Calculated properties

Formula	Space group	System	Functional	Remark	Result	measured
La3AlS6	P3m1	-	r2SCAN+SOC	-	calculated Eg 1.5 eV	-
Ge3C	P-3m1	-	DFT (PBEsol)	-	lowest zone-centre optic mode frequency (negative when imaginary) 44.24 cm-1	-
Sc2HfInC	P4/mmm	+1.5% uniaxial strain along [110], other dimensions held	r2SCAN+rVV10	-	DOS within ~0.2 eV of EF 0.397 states/eV per atom	-
FeCr2S4	C2/m	(001)-plane biaxial strain: -2.4%, cell clamped out of plane	SevenNet-0 (machine-learned potential)	without LO-TO splitting	maximum zone-center phonon frequency (no LO-TO splitting) 450 cm-1	unstrained FeCr2S4 (cubic spinel, Fd-3m): highest zone-centre phonon 380 cm⁻¹ (single crystal, FIR reflectivity)